Simulation summary

At the DFT (PBEsol) level, rhombohedral HgMg3Te5Zn (R3m, #160) shows a conduction-band effective mass of 0.08 m_e. According to hybrid DFT (HSE06), rhombohedral As7B6In (R3, #146) has a theoretical bandgap energy of 1.84 eV. According to DFT (PBEsol), SnO2 (Pnma) has a mean atomic volume of 11.7 A^3/atom. In the lab, SnO2 (P42/mnm) shows a volume of 11.91 Å³/atom (diffraction). According to PET-OMat-S (machine-learned potential), monoclinic Ca2INi (P21/m, #11) (remark: without LO-TO splitting) has an ω_max(Γ) of 200 cm-1.